First-principles data

- hcp elemental cadmium (P6$_{3}$/mmc), ε_[11-20] = -1.5%, uniaxial: hybrid DFT (HSE06) volume 21.9 Å3/atom [measured: unstrained Cd (P63/mmc): volume = 21.59 Å³/atom (diffraction)]
- La$_{4}$SbAs$_{3}$ (Pm-3m): DFT (PBEsol) volume 29.8 Å3/atom
- TaMo4 (I4/m), +2.4% biaxial strain in the (001) plane: DFT (r2SCAN) volume 16.6 Å3/atom
- HfYNO$_{2}$ (I2$_{1}$2$_{1}$2$_{1}$): MACE-MPA-0 (machine-learned potential) volume 13.3 Å3/atom
- ZnCoI$_{3}$Br (P1): rVV10 volume 35.1 Å3/atom
- Na$_{2}$BrI (R-3m): PET-OMAD-S (machine-learned potential) volume 29.5 Å3/atom
- SnNb$_{2}$Se$_{6}$ (P-3m1): r2SCAN+rVV10+SOC volume 23.5 Å3/atom
- AgLi$_{3}$Ba$_{4}$Sb$_{4}$ (Imm2): DFT (PBEsol) volume 30.5 Å3/atom